According to HSE06, La3Sc2Si3O9N3 in R-3c has a computed least direct gap of 1.78 eV, a computed band gap with spin-orbit coupling of 1.78 eV, a density of 5.12 g/cm³ and an energy above competing phases of 131 meV/atom. According to r²SCAN, CoAlO3 in C2/m has a computed least direct gap of 1.86 eV. According to HSE06+D3, MgLi3Cs4SbTe3 in P21/m, No. 11 has a computed least direct gap of 2.02 eV, a computed band gap with spin-orbit coupling of 1.77 eV, a density of 4.60 g/cm³ and an energy above competing phases of 11 meV/atom. According to HSE06, CaO in P4/mmm, No. 123 has a computed least direct gap of 4.16 eV. In the lab, CaO (NaCl structure, Fm-3m) shows a smallest direct gap of 6.88 eV (2 K, at X). According to HSE06, AlBiO3 in R-3, No. 148 has a computed least direct gap of 4.68 eV. According to r2SCAN+U, Mn2Ca5O8 in Immm, No. 71 has a computed least direct gap of 1.60 eV. According to HSE06, TaHfN3 in R3c, No. 161 has a computed least direct gap of 2.76 eV and a computed band gap with spin-orbit coupling of 2.72 eV. At the HSEsol level, Nb2SrO6 in Pbcn, No. 60 shows a computed least direct gap of 5.41 eV, a density of 5.23 g/cm³ and an energy above competing phases of 18 meV/atom. In the lab, Nb2SrO6 (P21/c) shows a band gap of 4.18 eV (powder, UV-vis diffuse reflectance absorption edge). In the lab, Nb2SrO6 (monoclinic, P21/c) shows a density of 5.11 g/cm³ (298 K). According to r²SCAN, rock-salt CdO has a computed least direct gap of 1.45 eV. Experimentally, it has a smallest direct gap of 2.29 eV (polycrystal, optical, degenerate n-type, annealed at 1000 C, Burstein shifted, photocurrent spectroscopy). According to HSE06, Bi4Gd2O9 in Ibam, No. 72 has a computed least direct gap of 2.97 eV. According to HSE06, Cs2Mo2O7 in P-1 has a computed least direct gap of 5.61 eV. According to HSE06, Hf2Lu2O7 in Cm, No. 8 has a computed least direct gap of 5.39 eV, a computed band gap with spin-orbit coupling of 5.38 eV, a density of 9.97 g/cm³ and an energy above competing phases of 41 meV/atom. Measurements on Hf2Lu2O7 (defect-fluorite, Fm-3m) find a density of 9.95 g/cm³.